Calculated properties

Formula	Space group	Case	Method	Remark	Result	measured
fluorite-type SrCl2	Fm-3m	at 1 GPa	PBEsol	-	bulk modulus 43 GPa	SrCl2 (Fm-3m) at ambient pressure: bulk modulus = 34.3 GPa (195 K, from ultrasonic pulse-echo elastic constants)
ordered In0.5Ga0.5N	R3m, No. 160	-	GW (G₀W₀@PBEsol)	-	computed band gap 0.9 eV	In0.5Ga0.5N (alloy, wurtzite, P63mc): band gap = 1.75 eV (film, 295 K, optical absorption)
InAl2P2As	I-4m2, No. 119	+3% biaxial strain in (001), no Poisson relaxation	PBEsol	-	mean distance to the nearest neighbour 2.473 Å; shortest distance from P to its first shell of neighbours 2.438 Å; longest distance from P to its first shell of neighbours 2.576 Å	-
epsilon-hafnium dihydride	-	-	LDA	-	density of states within about 0.2 eV of the Fermi level 0.165 states/eV per atom	-
LuVS4	I41/amd, No. 141	-	PBE0	-	computed band gap 2.1 eV	-
β-lithium aluminide	-	[111] axis strained uniaxially by +3%	r²SCAN	doubtful	Drude plasma energy (in the basal plane) 2.456 eV	-
Sc3TiRu4	Im-3m, No. 229	-	PBEsol	-	transverse speed of sound in a polycrystal 3.101 km/s; elastic Debye temperature 415.2 K	-
Mo2AsP	P-6m2	-	PBEsol	-	elastic constant C13 163.2 GPa; elastic constant C33 460.1 GPa; elastic constant C44 173.9 GPa; Drude plasma energy (mean over directions) 5.298 eV; Drude plasma energy (in the basal plane) 4.932 eV; Drude plasma energy (along c) 5.964 eV	-
B2 rhodium aluminide	Pm-3m, No. 221	[111] axis strained uniaxially by -1.5%	LDA	-	volume 13 Å³/atom	-
Ga3Pt	Pm-3n, No. 223	-	PBEsol	-	density of states within about 0.2 eV of the Fermi level 0.393 states/eV per atom	-
3R-YCuO2	-	-	r²SCAN	-	volume 15 Å³/atom	-
rutile germanium dioxide	-	+1% biaxial strain parallel to (001)	PBE0	-	computed smallest direct gap 4.229 eV	unstrained GeO2 (rutile, P42/mnm): band gap = 4.6 eV (single crystal, spectroscopic ellipsometry)